DFT results

Ag3TiF7 (R3m), +1% uniaxial strain along [11-20] by HSE12s => calculated smallest direct gap 3.900 eV
Au2Hf2Pd3Pt (#21) by PBEsol => average volume per atom 16.2 Å³/atom
Cu3Ti (#123) by PET-OMAD-S (machine-learned potential) => lowest zone-center optical phonon frequency (negative if imaginary) 132.6 cm^-1
MgMoN2 (#194), -4.5% biaxial strain in the (10-10) plane, other dimensions held by HSE06 => calculated smallest direct gap 2.080 eV
AlMo3Ni2 (#156) by HISS => calculated E_gap 0.00 eV
CuGe2As3 (Cm) by HSE06 => average DOS within approximately ±0.4 eV of the Fermi level 0.059 states/eV per atom
Al7N2P5 (#160), on the lattice of Ga7N2P5 by LDA => calculated smallest direct gap 0.294 eV
AuCa4Zn (#123) by PBEsol => lowest zone-center optical phonon frequency (negative if imaginary) 42.49 cm^-1, basal-plane resistivity due to electron-phonon scattering at room temperature 19.07 μΩ cm, ρph(300 K) along c 16.54 μΩ cm, λe-ph 0.283, electronic mean free path ℓ at room temperature 9.104 nm
CCdSc3 (#221) by MACE-MPA-0 (machine-learned potential) (remark: without LO-TO splitting) => maximum zone-center phonon frequency (no LO-TO splitting) 369 cm^-1
Pt7Ni (Fm-3m), +1% biaxial strain in the (001) plane by WC (remark: doubtful) => total magnetic moment per atom 0.26 μB/atom
FHfN (#166) by PBEsol => incompressibility 191 GPa
HgAu5Cu2 (I4/mmm) by PBEsol => average volume per atom 16.1 Å³/atom
ReO3-type CaF6Hf by HSE06 (remark: doubtful: two programs disagree under PBEsol) => formation energy per atom -4.09 eV/atom
CSn5 (#156) by vdW-DF2 => average DOS within approximately ±0.2 eV of the Fermi level 0.332 states/eV per atom
KBr3 (P-1) by B1WC => average volume per atom 38.7 Å³/atom
indium vanadate-III by r2SCAN (remark: without LO-TO splitting) => maximum zone-center phonon frequency (no LO-TO splitting) 949 cm^-1; vs observed: highest zone-centre phonon 918 cm⁻¹ (Raman)
Ca3N6W2 (#139), -1.2% biaxial strain in the (001) plane by PET-MAD-S 1.6 (machine-learned potential) (remark: without LO-TO splitting) => maximum zone-center phonon frequency (no LO-TO splitting) 899 cm^-1
HfZrTa2Si2 (I4mm) by rVV10 => average DOS within approximately ±0.2 eV of the Fermi level 0.468 states/eV per atom
B2 TiRu (Pm-3m), -3% uniaxial strain along [111] by HSE06 => calculated E_gap 0.00 eV; vs observed: unstrained TiRu (B2, Pm-3m): band gap 0 eV (a metal, no gap)
PtTe (#166), +1.2% uniaxial strain along [1-100] by r2SCAN+D3(BJ) => average strain perpendicular to the loading direction -0.515 %
AlCu2InSSe3 (#1) by HSE12s => calculated smallest direct gap 1.818 eV
AgInTe2 (silver indium telluride) (#121), +1% biaxial strain in the (110) plane by PBEsol (remark: doubtful) => average electronic part of the relative permittivity 9.394, n∞ (orientational average) 3.065; vs observed: unstrained AgInTe2 (I-42d): electronic permittivity 11.9 (298 K); unstrained AgInTe2 (chalcopyrite, I-42d): refractive index 3.4
fluorite-type nickel disilicide, +2.25% biaxial strain in the (110) plane by GW (G0W0@PBEsol) => calculated E_gap 0.00 eV
Cd3HgS2Te2 (#156) by HSE06 => calculated E_gap 0.51 eV